{"formula": "KAg11V4O16", "sg": "Pbca", "case": "r²SCAN-relaxed geometry", "xc": "G0W0@r2SCAN", "theoretical Eg [eV]": 2.12}
{"formula": "cubic GaV4Se8", "xc": "DFT (PBEsol)", "magnetization M [μB per atom]": 0.38, "measured": "GaV4Se8 (rhombohedral lacunar spinel, R3m): saturation moment per atom 0.06462 μB (single crystal, in a saturating field, SQUID magnetometry)"}
{"formula": "chalcopyrite zinc germanium arsenide", "sg": "I-42d", "xc": "optB88-vdW", "K0 [GPa]": 60}
{"formula": "Bi4Ge3O12 (bismuth germanate)", "sg": "I-43d", "xc": "PBE+D3", "ε(0)": 17.0, "measured": "static permittivity 16 (eulytine, single crystal)"}
{"formula": "wurtzite-stannite Li2CdGeS4", "xc": "r2SCANh", "theoretical Eg [eV]": 3.49, "measured": "band gap 3.05 eV (powder, diffuse reflectance)"}
{"formula": "brown phase BaNd2CuO5", "xc": "revPBE+D3", "ΔHf [eV/atom]": -2.56}
{"formula": "Ca4GdO(BO3)3 (GdCOB)", "sg": "Cm", "xc": "HSE06 hybrid DFT", "mean atomic volume [Å^3/atom]": 12.6, "measured": "volume 12.49 Å³/atom (diffraction)"}
{"formula": "Mg2Pb", "sg": "Fm-3m", "xc": "r2SCAN meta-GGA", "longitudinal sound speed cl [km s⁻¹]": 4.02, "vT [km s⁻¹]": 2.48, "Debye characteristic temperature [K]": 273, "measured": "Debye temperature 244 K"}